First-principles data

## barium iridium arsenide (BaIr$_2$As$_2$) in I4/mmm, No. 139
PET-MAD-S 1.6 (machine-learned potential) results
formation energy: -0.76 eV/atom

## Hf4O in Pm-3m
rev-vdW-DF2 results
remark: without LO-TO splitting
highest zone-center phonon: 458 cm-1

## Al$_2$In$_3$P$_2$As$_3$ in Imm2, No. 44
optB88-vdW results
hole mass (harmonic mean over directions): 0.110 m_e

## B19 IrW, +0.8% biaxial strain in the (001) plane
DFT-HSE06 results
lowest optical phonon at the zone centre (negative if imaginary): 59.88 cm⁻¹

## Hf-Au-Zn compound HfAuZn$_2$ in F$\bar{4}$3m, No. 216, on the lattice of HfPdZn2
optB86b-vdW results
density of states within about 0.2 eV of the Fermi level: 0.323 states/eV per atom
mean Fermi velocity: 7.133 10⁵ m/s

## BaAs$_2$B$_2$O$_7$ in R32, No. 155
DFT-r2SCAN results
lowest optical phonon at the zone centre (negative if imaginary): 60.38 cm⁻¹
mean electronic relative permittivity: 3.414
long-wavelength refractive index (mean over directions): 1.848
birefringence (extraordinary less ordinary index): -0.124

## C54 NbSi$_2$
MACE-MPA-0 (machine-learned potential) results
lowest optical phonon at the zone centre (negative if imaginary): 176.4 cm⁻¹

## TiW in Cmm2
r²SCAN+SOC results
density of states within about 0.2 eV of the Fermi level: 1.261 states/eV per atom

## Zn$_4$MgSSe$_4$ in I$\bar{4}$m2, No. 119, +1% uniaxial strain along [001]
DFT-PBEsol results
calculated band gap: 1.54 eV

## ZrHf$_2$S$_4$Te$_2$ in P3m1, No. 156
HSE06+D3(BJ) results
calculated band gap: 0.00 eV

## Fe in Fm-3m, at 2.5 GPa
DFT-r2SCAN results
remark: doubtful
lattice constant a: 3.403 Å
density: 9.410 g/cm³
mean distance to the nearest neighbour: 2.406 Å
shortest distance from Fe to its first shell of neighbours: 2.406 Å
longest distance from Fe to its first shell of neighbours: 2.406 Å
change in volume: -0.778 %
expt.: Fe (cubic) at ambient pressure: density 7.87 g/cm³; Fe (fcc, Fm-3m) at ambient pressure: a = 3.59 Å (metastable fcc phase)

## rhombohedral perovskite AlLaO$_3$, +1% uniaxial strain along [11-20]
DFT-HSE06 results
calculated smallest direct gap: 5.083 eV
expt.: unstrained AlLaO3 (R-3c): band gap 5.6 eV (single crystal, optical measurement)